Calculated properties

* Ti4MgC2P (space group P-6m2): BLYP formation energy -0.76 eV per atom
* ScHf3Ti2 (space group P-62m): GGA-PBEsol elastic constant C33 185.8 GPa, elastic constant C44 51.01 GPa, Drude plasma energy (mean over directions) 3.029 eV, Drude plasma energy (in the basal plane) 3.320 eV, Drude plasma energy (along c) 2.341 eV, resistivity times mean free path, ρλ (mean over directions) 19.68 10⁻¹⁶ Ω m²
* Cd4SSeTe2 (space group P3m1): GGA-PBEsol volume 30.1 Å³ per atom
* SrV2O6 (space group C2/m): GGA-PBEsol (remark: without LO-TO splitting) highest zone-center phonon frequency 994 cm⁻¹
* ZrGe3Si2N8 (space group R-3m): PET-OMat-S (machine-learned potential) bulk modulus 216 GPa
* Ca2InGaN2 (space group P4mm): r2SCAN+SOC volume 17.0 Å³ per atom
* Sb3Al3N2As4 (space group P3m1): N12 density of states within about 0.4 eV of the Fermi level 0.345 states/eV per atom
* In4GaP3As2 (space group R3m): HSE06 volume 25.7 Å³ per atom
* AuGeP (space group R3m): GGA-PBEsol (remark: without LO-TO splitting) highest zone-center phonon frequency 457 cm⁻¹
* Ba2IrZnN (space group P4/mmm): r²SCAN formation energy -0.49 eV per atom
* InGaN2 (space group P-4m2): r²SCAN calculated band gap 0.64 eV [measured: In0.5Ga0.5N (alloy, wurtzite, P63mc): band gap = 1.75 eV (film, 295 K, optical absorption)]
* NaScBi2O6 (space group R3), -1.5% biaxial strain in the (0001) plane: r2SCAN+D3(BJ) energy relative to the unstrained cell 4.403 meV/atom, mean in-plane stress, positive in tension -3.388 GPa
* ScPb2NbO6 (space group Amm2): r²SCAN volume 14.0 Å³ per atom
* Mg2CuAlSe4 (space group I-42m): DD-r2SCANH calculated smallest direct gap 3.264 eV
* Ba2Cu3AgO4 (space group C2/m), +1% uniaxial strain along [010]: r²SCAN calculated smallest direct gap 1.828 eV
* Be3Zn2SeTe4 (space group R3m): GGA-PBEsol hole mass (harmonic mean over directions) 0.316 m_e
* Li2ZnGeS4 (space group I-42m): GGA-PBEsol (remark: doubtful) hole mass (harmonic mean over directions) 1.309 m_e
* MgSc2SnN4 (space group I-42m): GW (G0W0 from r2SCAN) calculated band gap 3.20 eV
* BeMg3SeTe3 (space group Cm): r²SCAN volume 28.9 Å³ per atom
* CaYSeS (space group R3m): optPBE-vdW (remark: without LO-TO splitting) highest zone-center phonon frequency 268 cm⁻¹
* Li2BrClF8 (space group P-4): LDA (remark: doubtful) hole mass (harmonic mean over directions) 5.230 m_e
* L12 Fe3Ge, +1.6% biaxial strain in the (001) plane, other dimensions held: LAK density of states within about 0.2 eV of the Fermi level 0.358 states/eV per atom, mean Fermi velocity 6.119 10⁵ m/s, spin polarisation near the Fermi level -7.14 %, largest spin moment on one atom 2.844 μB [measured: unstrained Fe3Ge (Pm-3m): ordered moment = 2.2 μB (for Fe, magnetization and Mossbauer spectroscopy)]
* NaLaSeS (space group C2/m): PBEsol+D3(BJ) volume 24.8 Å³ per atom
* Hf2ThO3I6 (space group Cm): SCAN (remark: doubtful: it includes the strain energy of another functional's geometry) formation energy -2.13 eV per atom
* Ag2Hg4B2Se3S5 (space group P1): LDA calculated band gap 0.26 eV
* NaMgTlF4 (space group I4mm): SevenNet-l3i5 (machine-learned potential) volume 15.9 Å³ per atom
* NaTlCdSe2 (space group C2/m), on the lattice of NaTlCdTe2: r²SCAN lowest optical phonon at the zone centre (negative if imaginary) 23.17 cm⁻¹
* YPt (space group P63/mmc): GGA-PBEsol lowest optical phonon at the zone centre (negative if imaginary) 105.0 cm⁻¹
* Ni2ZnSb (space group Fm-3m): GGA-PBEsol bulk modulus 150 GPa
* BaAs2B2O7 (space group R32): GGA-PBEsol calculated smallest direct gap 4.036 eV
* Sc3AlN4 (space group I4/mmm), at 10 GPa: r²SCAN (remark: without LO-TO splitting) highest zone-center phonon frequency 644 cm⁻¹
* MnCoNiIn (space group F-43m): GGA-PBEsol net magnetic moment 1.24 μB per atom